DFT results

Within DFT (PBEsol), ZrCoBi (F-43m, no. 216) is found to have an a of 6.140 Å. When it is measured, a = 6.174 Å (polycrystal, X-ray diffraction). SrPtGe3 (I4mm, no. 107) was studied in DFT (PBEsol), where its a equals 4.486 Å, its c equals 10.08 Å, its density equals 8.193 g/cm3, its mean nearest-neighbour distance equals 2.650 Å and its min. internuclear distance equals 2.460 Å. As measured, SrPtGe3 (I4mm) has a = 4.486, c = 10.136 Å (BaNiSn3 type, powder, X-ray Rietveld refinement). KMgAs (P63mc, no. 186) was studied in DFT (PBEsol), where its a equals 4.470 Å and its c equals 11.23 Å. InGaS3 (R32) was studied in DFT (PBEsol), where its a equals 6.369 Å and its c equals 17.05 Å. Pb substituting for Li (3-fold site) in Li8SnO6 (R-3) (6.25% Pb) was studied in DFT (PBEsol), where its a equals 5.600 Å, its c equals 16.16 Å, its average distance from the dopant site to its 3 nearest neighbors equals 2.246 Å and its ΔV_atom/V_atom equals 11.75 %. Selenium substituting for tellurium in Li2ZrTeO6 (R3, no. 146) (1 in 4) was studied in DFT (r2SCAN), where its a equals 5.132 Å, its c equals 13.79 Å, its average distance from the dopant site to its 6 nearest neighbors equals 1.818 Å and its ΔV_atom/V_atom equals -1.871 %. Bismuth substituting for hafnium in Ti3HfCN3 (R3m, no. 160) (1 in 4) was studied in DFT (r2SCAN), where its a equals 3.106 Å, its c equals 30.19 Å, its average distance from the dopant site to its 6 nearest neighbors equals 2.347 Å and its ΔV_atom/V_atom equals 2.826 %. Calcium substituting for scandium (3-fold site) in Sc2OSSe (P63mc, no. 186) (8.33% Ca) was studied in DFT (PBEsol), where its a equals 3.549 Å, its c equals 16.44 Å, its average distance from the dopant site to its 3 nearest neighbors equals 2.281 Å and its ΔV_atom/V_atom equals 3.266 %. Within DFT (PBEsol), scandium substituting for calcium in 6R-CaSi2 (25% Sc) is found to have an a of 3.841 Å, a c of 28.59 Å, an average distance from the dopant site to its 7 nearest neighbors of 2.808 Å and a ΔV_atom/V_atom of -4.845 %. Gallium substituting for titanium in orthorhombic perovskite BaTiO3 (25% Ga) was studied in DFT (PBE), where its a equals 4.017 Å, its lattice constant b equals 5.743 Å, its c equals 5.750 Å, its average distance from the dopant site to its 4 nearest neighbors equals 2.054 Å and its ΔV_atom/V_atom equals -1.572 %. Within DFT (PBEsol), PtAu (P4/mmm, no. 123) is found to have an a of 2.813 Å and a c of 4.033 Å. TiPtSi (F-43m) was studied in DFT (PBE), where its a equals 5.897 Å, its density equals 8.781 g/cm3, its mean nearest-neighbour distance equals 2.553 Å and its average nearest-neighbor distance around Pt (CN = 8) equals 2.553 Å. Within DFT (PBE), silver substituting for platinum (next to 2 Co, 2 Pt and 6 Si) in CoPt2NiSi4 (Pm, no. 6) (under +0.5% of biaxial strain in the (001) plane (on the ordered crystal's own axes), 25% Ag) is found to have an a of 5.400 Å, a lattice constant b of 3.445 Å, a c of 5.921 Å, an average distance from the dopant site to its 10 nearest neighbors of 2.679 Å and a ΔV_atom/V_atom of 0.705 %. Within DFT (PBEsol), Ti2OS2 (P-6m2, no. 187) is found to have an a of 3.337 Å, a c of 7.826 Å, a density of 3.869 g/cm3, a mean nearest-neighbour distance of 2.224 Å and a min. internuclear distance of 1.927 Å. Within DFT (PBE), BaPtSb (P-6m2, no. 187) is found to have an a of 4.600 Å, a c of 4.973 Å, a density of 8.274 g/cm3, a mean nearest-neighbour distance of 2.983 Å and a min. internuclear distance of 2.656 Å. Experimentally, it has a = 4.535, c = 4.884 Å. Within DFT (PBEsol), molybdenum substituting for niobium in A15 Nb3Al (1 in 24) is found to have an a of 5.131 Å, an average distance from the dopant site to its 14 nearest neighbors of 2.962 Å and a ΔV_atom/V_atom of -0.520 %. w-BAs was studied in DFT (PBE), where its a equals 3.389 Å and its c equals 5.608 Å. Nb2O3Se (P3m1) (under -3% of biaxial strain in the (0001) plane (on the ordered crystal's own axes)) was studied in PBE+D3(BJ), where its a equals 2.973 Å and its c equals 10.59 Å. KBa3 (P63/mmc, no. 194) was studied in DFT (PBEsol), where its a equals 8.835 Å, its c equals 7.313 Å, its density equals 3.030 g/cm3, its mean nearest-neighbour distance equals 4.352 Å and its average nearest-neighbor distance around K (CN = 12) equals 4.453 Å. Within DFT (PBE), Zn substituting for Al in β-AlGaO3 (C2/m) (25% Zn) is found to have an a of 12.46 Å, a lattice constant b of 3.054 Å, a c of 5.788 Å, an average distance from the dopant site to its 4 nearest neighbors of 1.936 Å and a ΔV_atom/V_atom of 2.770 %. Within DFT (PBEsol), nitrogen substituting for oxygen in spinel CdGa2O4 (12.5% N) is found to have an a of 8.659 Å, an average distance from the dopant site to its 4 nearest neighbors of 2.031 Å and a ΔV_atom/V_atom of 0.773 %. PdPb2 (I4/mcm, no. 140) was studied in DFT (PBE), where its a equals 7.012 Å, its c equals 5.935 Å, its density equals 11.85 g/cm3, its mean nearest-neighbour distance equals 3.000 Å and its min. internuclear distance equals 2.967 Å. Experiment gives it a = 6.863, c = 5.84 Å (powder XRD). stage-1 LiC6 (under -3% of biaxial strain in the (0001) plane) was studied in DFT (PBEsol), where its a equals 4.180 Å. Experiment gives unstrained LiC6 (P6/mmm) a = 4.305 Å (X-ray powder diffraction). Within DFT (PBEsol), Mg2Al5 (I4/mmm, no. 139) is found to have an a of 2.907 Å and a c of 29.29 Å. Within DFT (PBEsol), Mn substituting for Ni in NiSi2 (Fm-3m) (1 in 8) is found to have an a of 5.373 Å, an average distance from the dopant site to its 8 nearest neighbors of 2.286 Å and a ΔV_atom/V_atom of -0.958 %. Lead substituting for silver in chalcopyrite AgGaTe2 (1 in 8) was studied in DFT (r2SCAN), where its a equals 6.446 Å, its c equals 12.25 Å, its average distance from the dopant site to its 4 nearest neighbors equals 3.096 Å and its ΔV_atom/V_atom equals 3.749 %. Within DFT (PBEsol), silicon substituting for carbon in Ti2CN (P4/mmm, no. 123) (1 in 8) is found to have an a of 3.039 Å, a c of 4.302 Å, an average distance from the dopant site to its 6 nearest neighbors of 2.291 Å and a ΔV_atom/V_atom of 3.643 %. Ni4GeSi3 (R3) was studied in DFT (PBEsol), where its a equals 6.361 Å and its c equals 7.896 Å. Within DFT (PBEsol), ordered In0.5GaAl0.5O3 (R3, no. 146) is found to have an a of 5.069 Å and a c of 13.59 Å. Within DFT (PBEsol), AgCu7O4 (P2/m) is found to have an a of 4.297 Å, a lattice constant b of 5.723 Å and a c of 6.490 Å. Within DFT (r2SCAN), antimony substituting for cadmium in ordered Zn0.75Cd0.25Te0.5Se0.5 (Cmm2, no. 35) (1 in 4) is found to have an a of 8.395 Å, a lattice constant b of 8.718 Å, a c of 5.964 Å, an average distance from the dopant site to its 4 nearest neighbors of 2.909 Å and a ΔV_atom/V_atom of 0.726 %. Within DFT (PBEsol), selenium substituting for phosphorus in Al2NP (R3m, no. 160) (under -1.5% of biaxial strain in the (0001) plane (on the ordered crystal's own axes), 1 in 7) is found to have an a of 3.394 Å, a c of 17.62 Å, an average distance from the dopant site to its 4 nearest neighbors of 2.377 Å and a ΔV_atom/V_atom of 0.199 %.